Simulation summary

- Ta₂O₃Cl₃ (space group Ibam): HSEsol mean atomic volume 24.3 Å³ per atom
- BaSr₃Al₂Ir₂SbAsO₆ (space group P4mm): r2SCAN mean atomic volume 16.1 Å³ per atom
- AgGaSiTe₄ (space group I4̄): r2SCAN+rVV10 mean atomic volume 31.0 Å³ per atom
- AgScP₂S₆ (space group P3̄1c): HSE06+D3 mean atomic volume 20.2 Å³ per atom [measured: volume 21.28 Å³/atom (diffraction)]
- Ta₅Sn₂Ge (space group I4/mcm): r2SCAN+rVV10 mean atomic volume 17.9 Å³ per atom
- RbBa3O2 (space group Cmcm): r2SCAN mean atomic volume 54.4 Å³ per atom
- ScAsS (space group P4/nmm): r2SCAN mean atomic volume 18.2 Å³ per atom
- Cu₂PdO₃ (space group P4₂/mmc): r2SCAN+U mean atomic volume 11.4 Å³ per atom
- TlCoTe₂ (space group P3̄m1): r2SCAN mean atomic volume 25.7 Å³ per atom
- Ba₈Bi₇NiO₂₄ (space group R3̄): r2SCAN mean atomic volume 15.8 Å³ per atom
- CaTi2SnO6 (space group R3): r2SCAN mean atomic volume 11.9 Å³ per atom
- La₄RuCI₂ (space group P3̄m1): r2SCAN mean atomic volume 29.6 Å³ per atom
- Sr₄Be₂Al₆O₃(BO₃)₈ (space group R32): r2SCAN mean atomic volume 14.1 Å³ per atom
- CuZnSe₂ (space group I4̄2d): r2SCAN mean atomic volume 21.4 Å³ per atom
- ordered Cd₀.₅Zn₀.₅Sb₂ (space group P2₁2₁2₁): r2SCAN mean atomic volume 33.5 Å³ per atom
- Ag₃Sn₂Ge₃P₆ (space group I4̄3m): r2SCANh mean atomic volume 20.9 Å³ per atom [measured: volume 20.26 Å³/atom (diffraction)]